Calculated properties

H2ZnSiO4 [Pm]
functional: MACE-MPA-0 (machine-learned potential)
remark: without LO-TO splitting
highest Γ-point phonon frequency: 2713 cm^-1

Fe2Pt2PdNi [Cm]
functional: PBE
remark: doubtful: it includes the strain energy of another functional's geometry
formation energy per atom: -0.1 eV atom⁻¹

CuRuRhNiAl4 [Pmm2], +1.5% shear strain between [100] and [010]
functional: LDA
density of electronic states g(E) within roughly 0.2 eV on either side of the Fermi level: 0.461 states/eV per atom

SnAsBr [P3m1]
functional: r2SCAN+D3(BJ)
formation energy per atom: -0.3 eV atom⁻¹

InN (indium mononitride)
functional: HSE06
computed lowest direct band-gap energy E_dir: 0.506 eV
lab value: band gap 0.7 eV (photoluminescence)

Ni3Cu3Sb2 [Pmm2]
functional: PBE
cell volume per atom: 14 Å³ per atom

Pb3ZrNb2O9 [P4/mmm], -2% biaxial strain in the (001) plane
functional: PET-OMat-S (machine-learned potential)
cell volume per atom: 14 Å³ per atom

GeSi2 [P3m1], -2.4% biaxial strain in the (11-20) plane
functional: PET-OMAD-S (machine-learned potential)
cell volume per atom: 20 Å³ per atom

NaSnP [P6_3mc]
functional: HSE06
computed energy band gap: 1.2 eV
lab value: optical gap 0.95 eV (from a Tauc plot for an indirect gap, at an unstated temperature, by diffuse reflectance)

NiPtF6 [R-3]
functional: PET-OMat-S (machine-learned potential)
cell volume per atom: 13 Å³ per atom
lab value: volume 12.00 Å³/atom (diffraction)

Cs2AgSbI6 (caesium silver antimony iodide) [P4/mmm], at 6 GPa
functional: PBEsol
computed energy band gap: 0.0 eV

Ba3B2As4 [P2_12_12_1], at 8 GPa
functional: r2SCAN
cell volume per atom: 26 Å³ per atom